r2SCAN gives a (101) film of TiHg (≈14 Å thick, Hg → Cd substitution at the outermost Hg sites) a magnetic moment of 0.61 μB/atom.
r²SCAN+SOC predicts that tetragonal Mg3IrAu2 (P4/mmm, No. 123) has a density of states within about 0.2 eV of the Fermi level of 0.279 states/eV per atom.
HSE06 predicts that a (001) film of Ba4PtP (about 10 Å thick (on the ordered crystal's own axes), with Pd for the outermost Pt) has a computed band gap of 0.00 eV.
Experiment gives undoped SnO2 (phase not stated) a band gap of 3.6 eV (bulk, approximate). vdW-DF-C09 gives a Si atom occupying an O lattice site in pyrite-type stannic oxide (Pa-3, No. 205) (6.25% Si doping) a computed widest gap near the Fermi level of 0.791 eV and a computed gap between filled and empty levels of 0.088 eV.
PET-OMat-S (machine-learned potential) predicts that Ta5Ni (Cmmm) has a bulk modulus of 191 GPa.
r²SCAN+D3(BJ) predicts that tetragonal Nb5O2 (I4/mmm, No. 139) has a volume of 13.8 Å³/atom.
MS-B86bl gives hexagonal MnFe6Ge (P-6m2, No. 187) (remark: doubtful) a density of states within about 0.4 eV of the Fermi level of 0.828 states/eV per atom, a spin polarisation near the Fermi level of 4.92 % and a largest spin moment on one atom of 3.304 μB.
r2SCAN gives a sheet of ZrSnS4 an ionization potential of 6.99 eV.
HISS predicts that Na2TiGeO5 (P4/nmm) has a computed widest gap near the Fermi level of 6.260 eV and a computed gap between filled and empty levels of 6.260 eV.
r2SCAN gives the (100) surface plane of tetragonal MgTaRh2 (I4/mmm, No. 139) (4.2 Å thick film) a density of states within about 0.2 eV of the Fermi level of 0.727 states/eV per atom.
MACE-MPA-0 (machine-learned potential) gives rhombohedral LiCrCoIO6 (R3, No. 146) (remark: doubtful: it relaxed to a cell whose proportions differ from the given one's by over 8%) an elastic Debye temperature of 402.2 K.
PBEsol gives orthorhombic Ca2PtO4 (Pbam, No. 55) an electron effective mass of 0.99 m_e.
vdW-DF-C09 gives the (110) surface plane of cubic Ba2PoMnO6 (Fm-3m, No. 225) (11.6 Å thick film) (remark: not the ground state; doubtful: it includes the strain energy of another functional's geometry) a surface energy of 1.53 J/m2.
PBEsol gives the (100) surface plane of tetragonal ScMnPt2 (I4/mmm, No. 139) (8.2 Å thick film) a surface energy of 1.87 J/m2.
PBEsol gives a neutral interstitial B atom in tetragonal Pd5HgAs (P4/mmm, No. 123) (28-atom cell, chemical potentials of the pure elements) a formation energy of 0.51 eV.
r²SCAN+SOC gives Pd3Ag7 (P-1) a density of states within about 0.4 eV of the Fermi level of 0.278 states/eV per atom.
PET-OMat-S (machine-learned potential) predicts that a Mg atom occupying a Ge lattice site in A15 V3Ge (Pm-3n, No. 223) (substituted fraction x = 1/8) has a substitution energy of 3.26 eV.
v2-sregTM gives monoclinic HfTeSCl2 (Cm, No. 8) an onset of strong absorption (10 per μm) of 1.871 eV, a reflectance at 589 nm of 26.94 %, a refractive index at 589 nm of 2.894, an extinction coefficient at 589 nm of 0.826, a refractive index at 193 nm of 2.047 and an extinction coefficient at 193 nm of 1.141.
Measurements on bulk YbCu2Si2 (I4/mmm) find a band gap of 0 eV (a metal, no gap). HSE06 gives the (100) surface plane of tetragonal YbCu2Si2 (I4/mmm, No. 139) (5.9 Å thick film) a computed band gap of 0.00 eV.
PET-OMat-S (machine-learned potential) predicts that the (001) surface plane of cubic YFeF6 (Fm-3m, No. 225) (4.1 Å thick film) has a surface energy of 0.70 J/m2.
BEEF-vdW gives a Cd atom occupying a Pd lattice site (site 1 of 2) in tetragonal MgPd2Cu (I4/mmm, No. 139) (substituted fraction x = 1/16) (remark: doubtful: it includes the strain energy of another functional's geometry) a substitution energy of 0.90 eV.
r2SCAN predicts that a Pd atom occupying a Nb lattice site in double perovskite strontium aluminum niobate (substituted fraction x = 1/4) has a substitution energy of 10.73 eV.
vdW-DF2 gives orthorhombic TiNb3Mo4 (Pmmm, No. 47) a density of states within about 0.4 eV of the Fermi level of 1.090 states/eV per atom, a shear modulus (Hill average) of 49.27 GPa, a Young's modulus (Hill average) of 135.6 GPa and a Poisson's ratio (Hill average) of 0.376.
PBEsol gives tetragonal VSiSb (P4/nmm, No. 129) a bulk modulus of 142 GPa.